Zr₂TiGeO₈ in Cm, monoclinic, pressurized to 15 GPa; DFT-PBEsol; theoretical band gap Eg 3.46 eV
GeBiSbSe₄ in I-4m2, tetragonal, pressurized to 2 GPa; TPSS; theoretical band gap Eg 0.00 eV
PbSiP₂ in P3m1, trigonal; GW (G₀W₀@PBE); theoretical band gap Eg 0.56 eV
Sr₂BiTaO₆ in Pmm2, orthorhombic, at the lattice parameters of Ca₂BiTaO₆; DFT-PBE; theoretical band gap Eg 1.52 eV
HgFI in P-4m2, tetragonal; RPBE+D3; theoretical band gap Eg 0.67 eV
Ga₃NPAs in P3m1, trigonal; DFT-PBEsol; theoretical band gap Eg 0.00 eV
NaMoSO in R3m, rhombohedral; PW91; theoretical band gap Eg 0.00 eV
Cu₂CdSnO₄ in P312, trigonal, +1% (10-10) biaxial strain; DFT (r2SCAN); theoretical band gap Eg 0.00 eV
filled skutterudite CeFe₄P₁₂ in Im-3, cubic; hybrid DFT (HSE06); theoretical band gap Eg 1.37 eV; vs measured: optical gap 0.23 eV (filled skutterudite, optical)
rutile-type CoF₂, -1.6% (001) biaxial strain; r2SCAN+rVV10; theoretical band gap Eg 1.58 eV
SrPbSn₂O₆ in I-42m, tetragonal, ε_[001] = -1%, uniaxial; SCAN; theoretical band gap Eg 1.85 eV
Mg₅CdO₆ in Cm, monoclinic; DFT (r2SCAN); theoretical band gap Eg 2.73 eV
BaHfPCl in R3m; PW91; theoretical band gap Eg 0.00 eV
MnSeO₄ in Cmcm, orthorhombic, AFM, alternating (001) planes; MS2; theoretical band gap Eg 0.87 eV
Cu₃SbS₃ in R3c, rhombohedral; DFT-PBE; theoretical band gap Eg 0.74 eV; vs measured: Cu3SbS3 (phase not stated): band gap 1.83 eV (approximate value)
Cs₂PbSnI₆ in P4/m, tetragonal; PBE+D3(BJ); theoretical band gap Eg 0.78 eV; vs measured: Cs2PbSnI6 (alloy, Pnma): band gap 1.35 eV (film, optical absorption onset)
Ge3S2Se4, sheet; hybrid DFT (HSE06); theoretical band gap Eg 0.51 eV
K₂TaNbO₆ in Amm2, orthorhombic, +0.75% (001) biaxial strain; hybrid DFT (HSE06); theoretical band gap Eg 3.05 eV; vs measured: unstrained KTa0.5Nb0.5O3 (alloy): band gap 3.6 eV
Ba3ZrSn2O9 in Cmmm; HSE06@PBE; theoretical band gap Eg 3.46 eV
Pb3Zr2S7 in I4/mmm; r2SCANh; theoretical band gap Eg 1.16 eV
ZnTe in P6₃mc, hexagonal; PBE0; theoretical band gap Eg 2.99 eV; vs measured: ZnTe (phase not stated): band gap 2.25 eV (direct, mainly room-temperature values)
SnGeO₂ in Imma, orthorhombic; rev-vdW-DF2; theoretical band gap Eg 0.62 eV
Hf₂ZrS₅Te in P3m1, trigonal, +0.8% (0001) biaxial strain; DFT (LDA); theoretical band gap Eg 0.00 eV
InBAsP in Pmn2₁, orthorhombic; r2SCAN+D3(BJ); theoretical band gap Eg 0.43 eV
Ba₅In₄S₇Te₄ in Imm2, orthorhombic, (001) in-plane biaxial strain of +2%, no out-of-plane cell relaxation; revPBE+D3(BJ); theoretical band gap Eg 1.17 eV; vs measured: unstrained Ba5In4S7Te4 (Imm2): band gap 2.13 eV (optical absorption edge)
CaZnO₂ in P3m1, trigonal, (0001) in-plane biaxial strain of +2%, no out-of-plane cell relaxation; DFT-PBEsol; theoretical band gap Eg 2.06 eV
HfVN₂ in P4/mmm, tetragonal, nonmagnetic calculation; r2SCAN+rVV10; theoretical band gap Eg 0.00 eV
Pb₂ScTaO₆ in P4/mmm, tetragonal, pressurized to 8 GPa; hybrid DFT (HSE06); theoretical band gap Eg 3.05 eV
Y₂HgZrO₆ in P2₁/c, monoclinic; HSE06@PBE; theoretical band gap Eg 3.86 eV
willemite-II Si₃N₄, ε_[111] = -0.75%, uniaxial; GFN1-xTB (tight binding); theoretical band gap Eg 4.58 eV; vs measured: unstrained Si3N4 (amorphous): band gap 5.0 eV (stoichiometric)
CsRbSc₂Se₄ in C2/m, monoclinic; DFT (LDA); theoretical band gap Eg 1.30 eV
zinc-blende CdTe in F-43m, +1% uniaxial strain along [001], other dimensions held; GW (G₀W₀@PBE); theoretical band gap Eg 1.22 eV; vs measured: unstrained CdTe (F-43m): band gap 1.56 eV (0 K)